DFT results

According to rev-vdW-DF2, W3TiS6Se2 in No. 44 has a formation energy of -1.0 eV per atom. At the DFT-PBE level, zinc-blende InAs in No. 216 (+2% biaxial strain in the (110) plane) shows a volume of 30 Å³ per atom. Experimentally, unstrained InAs (F-43m) has a volume of 27.79 Å³/atom (diffraction). According to DFT-PBE, wurtzite ZnSe in P63mc (-1% biaxial strain in the (0001) plane) has an energy relative to the unstrained cell of 1.991 meV/atom and a mean in-plane stress, positive in tension of -1.244 GPa. According to PBE+U, VAlO3 in No. 148 has a net magnetic moment of 0.4 μB per atom. At the HSE06@PBE level, zinc-blende BeS in No. 216 shows a calculated smallest direct gap of 6.842 eV. At the DFT-HSE06 level, SnGeO2 in P4mm (remark: doubtful: it includes the strain energy of another functional's geometry) shows an energy relative to the P4/nmm order of 4.198 meV/atom. According to DFT-PBEsol, Hf2Ag in No. 63 has a density of states within about 0.4 eV of the Fermi level of 0.970 states/eV per atom and an energy relative to the I4/mmm order of 183.7 meV/atom. At the GLLB-SC level, Pb3SnO4 in No. 99 shows a calculated band gap of 2.1 eV.